Calculated properties

Formula & Symmetry & Case & Functional & Remark & Result & experimental value \\
\hline
ScGa$_2$Al$_3$N$_6$ & P3m1, no. 156 & substitutional O impurity at the N site (ON) (site 4 of 6), 1-in-18 replacement & HSE & doubtful & total spin magnetic moment of the cell 0.500 Bohr magnetons; highest spin magnetic moment among all atomic sites 0.074 Bohr magnetons & - \\
CrZrCN & R3m & - & GGA-PBEsol & not the ground state & density of states within about 0.4 eV of the Fermi energy 0.562 states/eV per atom; degree of spin polarisation around E$_F$ 49.44 %; highest spin magnetic moment among all atomic sites 1.962 Bohr magnetons & - \\
ordered InP$_{0.8}$Sb$_{0.2}$(0 1 0) slab & Imm2, no. 44 & film 10.6 angstroms in thickness & sX-LDA & - & EA 4.31 eV & - \\
CoNiGe & - & (10$\bar{1}$0)-oriented slab, ca. 11 Å thick, in the ordered crystal's own setting, outermost Co sites occupied by Ru & r²SCAN & - & density of states within about 0.2 eV of the Fermi energy 0.646 states/eV per atom; degree of spin polarisation around E$_F$ -33.76 %; highest spin magnetic moment among all atomic sites 1.632 Bohr magnetons & - \\
Sc$_2$MoSi$_2$(1 0 0) slab & P4/mbm, no. 127 & film 6.7 angstroms in thickness & r²SCAN & - & calculated energy band gap 0.00 eV & - \\
Cu$_2$SiSe$_3$(0 1 0) slab & Cc, no. 9 & film 11.6 angstroms in thickness & GGA-PBEsol & - & IP 5.12 eV & - \\
Co$_2$PtPd & P4/mmm, no. 123 & - & EAM (force field) & - & modulus of rigidity (Hill average) 65.26 GPa; aggregate Young's modulus Y (VRH) 177.3 GPa; C$_{11}$ 315.1 GPa; C$_{12}$ 135.1 GPa; C$_{13}$ 185.1 GPa; C$_{33}$ 238.0 GPa & - \\
ordered BaMg$_{0.75}$Cd$_{0.25}$ & Im$\bar{3}$m, no. 229 & - & BEEF-vdW & - & average volume per atom 40.8 Å^3/atom & - \\
CuAl2-type Fe$_2$B & - & substitutional Au impurity at the Fe site (AuFe), 1-in-16 replacement & r²SCAN & - & lattice constant a 5.142 Å; cell parameter along the c axis 4.285 Å; doped-site bond distance d$_{avg}$, averaged over the 15 nearest neighbours 2.591 Å; relative variation of the volume per atom 3.263 % & - \\
perovskite CaFeO$_3$(1 0 0) slab & Pnma, no. 62 & film 5.3 angstroms in thickness & r²SCAN & - & EA 5.32 eV & - \\
LaYSi2 & Amm2 & - & r²SCAN & - & ΔE$_f$ -0.81 eV/atom & - \\
Ti$_3$Ir(1 1 0) slab & Fm$\bar{3}$m, no. 225 & film 6.6 angstroms in thickness & HSE & - & density of states within about 0.2 eV of the Fermi energy 0.969 states/eV per atom & - \\
Rh$_3$CuAl$_2$ & P4/mmm, no. 123 & neutral Cu vacancy (VCu), supercell size: 24 atoms & HSE & - & density of states within about 0.4 eV of the Fermi energy 0.387 states/eV per atom & - \\
γ-TeO$_2$ & P2$_1$2$_1$2$_1$, no. 19 & - & HSE & - & ΔE$_f$ -0.94 eV/atom & TeO2 (P41212): formation enthalpy -322.7 kJ/mol \\
HfScZnAl$_3$ & R3m, no. 160 & - & MS0 & - & density of states within about 0.4 eV of the Fermi energy 0.586 states/eV per atom & - \\
TiHf$_2$NbC$_4$ & P2/m, no. 10 & neutral Hf vacancy (VHf) (site 2 of 2), supercell size: 32 atoms & r²SCAN & - & density of states within about 0.4 eV of the Fermi energy 0.230 states/eV per atom & - \\
Ti5Zn4Ga & P4/mmm & - & r²SCAN & - & average volume per atom 15.2 Å^3/atom & - \\
InSbSe$_4$ & P2/m, no. 10 & substitutional S impurity at the Se site (SSe) (next to 2 In, 1 Sb and 1 Se), 1-in-16 replacement & HSE06+D3(BJ) & - & density of states within about 0.4 eV of the Fermi energy 0.406 states/eV per atom & - \\
Ti$_3$MoRh(0 0 1) slab & Cmcm, no. 63 & film 6.6 angstroms in thickness & vdW-DF-C09 & - & density of states within about 0.2 eV of the Fermi energy 0.915 states/eV per atom & - \\
Heusler FeCo2Ge & Fm-3m & Sn substituting for Co, 1 in 16 & optB88-vdW & doubtful: it includes the strain energy of another functional's geometry & ΔE$_{sub}$ 3.33 eV & - \\
IrRh$_2$(0 0 1) slab & I4$_1$/amd, no. 141 & film 17.1 angstroms in thickness & HSE & - & work function φ 5.51 eV & - \\
La$_2$PdSi$_3$ & Fmmm, no. 69 & substitutional Y impurity at the La site (YLa) (next to 4 Pd and 8 Si), 1-in-8 replacement & GGA-PBEsol & - & ΔE$_{sub}$ 0.03 eV & - \\
Cd$_5$ZnSe$_5$Te & Pmm2, no. 25 & neutral Se vacancy (VSe) (site 4 of 5), 24-atom simulation cell, with respect to the elemental phases & GGA-PBEsol & - & formation energy 2.59 eV & - \\
rutile SnO$_2$ & P4$_2$/mnm, no. 136 & - & HLE17 & - & calculated widest gap in the density of states around E$_F$ 1.524 eV; calculated occupied-unoccupied gap 1.524 eV & band gap 3.8 eV (rutile, powder, UV-vis-NIR diffuse reflectance) \\